1. tetragonal LiBGeO4 in I-4, +0.8% biaxial strain in the (001) plane: DFT (PBEsol) volume per atom 10.1 Å3/atom [expt.: unstrained LiBGeO4 (I-4): volume 9.99 Å³/atom (diffraction)]
2. cubic sodium selenoantimonate: rSCAN volume per atom 26.2 Å3/atom [expt.: volume 26.38 Å³/atom (diffraction)]
3. tetragonal B3N2As in I-4m2, -1.6% biaxial strain in the (001) plane: DFT (PBEsol) volume per atom 7.9 Å3/atom
4. tetragonal Ag2BC2 in I4/mmm: DFT (PBEsol) volume per atom 12.2 Å3/atom
5. zinc blende aluminum arsenide in F-43m, at 4 GPa: PBE+rVV10L volume per atom 22.2 Å3/atom [expt.: AlAs (F-43m) at ambient pressure: volume 22.67 Å³/atom (diffraction)]
6. rock salt calcium telluride in Fm-3m: PBE+D3(BJ) volume per atom 31.2 Å3/atom [expt.: volume 31.93 Å³/atom (diffraction)]
7. trigonal CaBe2P2 in P-3m1: WC volume per atom 15.7 Å3/atom
8. body-centered tetragonal indium, +1% uniaxial strain along [100]: AM05 volume per atom 26.0 Å3/atom [expt.: unstrained In (I4/mmm): volume 25.49 Å³/atom (diffraction)]